DFT results

Zn2HfGeO6 (R3) by DFT-PBE => volume per atom 10.9 A^3/atom
CoNiAl2 (Pmma, No. 51) by PET-OMat-S (machine-learned potential) => volume per atom 11.8 A^3/atom
GaVC2 (P63mc) by DFT-PBEsol => volume per atom 12.2 A^3/atom
TiSiO4 (Cmmm) by DFT-PBE => volume per atom 9.3 A^3/atom
Zn2CdMn3Te6 (P312, No. 149) by DFT-PBE (remark: not the ground state) => volume per atom 25.1 A^3/atom
ZrScAg5Hg (Amm2) by MACE-MPA-0 (machine-learned potential) => volume per atom 19.3 A^3/atom
NiFe (Cccm, No. 66) by CHGNet 0.3.0 (machine-learned potential) => volume per atom 11.2 A^3/atom [expt.: NiFe (P4/mmm): volume = 11.49 Å³/atom (diffraction)]
CaMg7Si4 (P-43m) by MACE-MPA-0+D3(BJ) (machine-learned potential) => volume per atom 21.3 A^3/atom